Computed values

hybrid DFT (HSE06) predicts that Sm2MoO6 (space group C2/c) (remark: 4f levels left out) has a theoretical direct gap E$_g$^dir of 3.48 eV.
hybrid DFT (HSE06) predicts that MnCs$_3$Br$_7$ (space group #127) has a theoretical direct gap E$_g$^dir of 1.21 eV.
hybrid DFT (HSE06) predicts that RhCuCsCl$_6$ (space group #5) has a theoretical direct gap E$_g$^dir of 2.44 eV.
hybrid DFT (HSE06) gives SnKH (space group #11) a theoretical direct gap E$_g$^dir of 0.89 eV, a theoretical band-gap energy (incl. SOC) of 0.85 eV and a theoretical smallest direct gap including spin–orbit coupling (SOC) of 0.85 eV.
hybrid DFT (HSE06) predicts that Ba$_2$AgLiBr$_6$ (space group #14) has a theoretical direct gap E$_g$^dir of 4.47 eV and a theoretical band-gap energy (incl. SOC) of 4.45 eV.
hybrid DFT (HSE06) gives Ga2NaRbCl8 (space group R-3, #148) a theoretical direct gap E$_g$^dir of 6.08 eV and a theoretical band-gap energy (incl. SOC) of 6.04 eV.
hybrid DFT (HSE06) predicts that AgCu2PdCl8 (space group P2/m) has a theoretical direct gap E$_g$^dir of 1.02 eV.
hybrid DFT (HSE06) predicts that PaCeSr$_2$P$_4$ (space group #10) has a theoretical direct gap E$_g$^dir of 0.82 eV.
hybrid DFT (HSE06) predicts that RhLiCs$_2$Cl$_6$ (space group #164) has a theoretical direct gap E$_g$^dir of 3.46 eV and a theoretical band-gap energy (incl. SOC) of 3.41 eV.
hybrid DFT (HSE06) predicts that C12H14N6Ni (space group P-1) has a theoretical direct gap E$_g$^dir of 4.49 eV and a theoretical band-gap energy (incl. SOC) of 4.48 eV.
hybrid DFT (HSE06) predicts that gibbsite Al(OH)3 (space group P21/c) has a theoretical direct gap E$_g$^dir of 7.32 eV and a theoretical band-gap energy (incl. SOC) of 7.32 eV.
hybrid DFT (HSE06) gives BaYCrO4 (space group Pnma) a theoretical direct gap E$_g$^dir of 3.11 eV.
hybrid DFT (HSE06) predicts that La4MnOS6 (space group P63mc) has a theoretical direct gap E$_g$^dir of 3.30 eV.
hybrid DFT (HSE06) gives WCsCl$_6$ (space group #148) a theoretical direct gap E$_g$^dir of 1.48 eV.
hybrid DFT (HSE06) gives InTe (space group P-6m2) a theoretical direct gap E$_g$^dir of 1.02 eV, a theoretical band-gap energy (incl. SOC) of 0.91 eV and a theoretical smallest direct gap including spin–orbit coupling (SOC) of 0.91 eV. Measurements on InTe (I4/mcm) find a band gap of 0.22 eV (polycrystal, optical absorption). Measurements on InTe (tetragonal TlSe-type, I4/mcm) find a band gap of 0.4 eV (77 K, scanning tunnelling spectroscopy).
hybrid DFT (HSE06) gives Np$_2$UO$_6$ (space group #71) a theoretical direct gap E$_g$^dir of 2.00 eV.